DFT results

BaSn4(PO4)6 (R-3)
functional: DFT (r2SCAN)
remark: without LO-TO splitting
highest-frequency Γ mode without LO–TO splitting: 1226 cm⁻¹

monoclinic Ba1 Cu1 O6 Se2 (P2_1/c, monoclinic)
functional: DFT (r2SCAN)
remark: without LO-TO splitting
highest-frequency Γ mode without LO–TO splitting: 840 cm⁻¹

orthorhombic Ba1 In2 La2 S7 (Pbam, orthorhombic)
functional: DFT (r2SCAN)
remark: without LO-TO splitting
highest-frequency Γ mode without LO–TO splitting: 332 cm⁻¹

rhombohedral Ag3 N1 O3 Se1 (R3c, rhombohedral)
functional: DFT (r2SCAN)
remark: without LO-TO splitting
highest-frequency Γ mode without LO–TO splitting: 771 cm⁻¹

monoclinic Ba3 S8 Ta2 (P2/m, monoclinic)
functional: r2SCAN+rVV10
remark: has imaginary modes; without LO-TO splitting
highest-frequency Γ mode without LO–TO splitting: 440 cm⁻¹

CuMnSbO6 (P42nm)
functional: r2SCAN+U
remark: without LO-TO splitting
highest-frequency Γ mode without LO–TO splitting: 779 cm⁻¹

hexagonal K3 O13 Si2 Ta3 (P-62m, hexagonal)
functional: DFT (r2SCAN)
remark: without LO-TO splitting
highest-frequency Γ mode without LO–TO splitting: 1077 cm⁻¹

triclinic ZnMoO4 (zinc molybdate) (P-1, triclinic)
functional: DFT (r2SCAN)
remark: without LO-TO splitting
highest-frequency Γ mode without LO–TO splitting: 996 cm⁻¹
observed: ZnMoO4 (P2/c): highest zone-centre phonon 878 cm⁻¹ (powder, FT-Raman)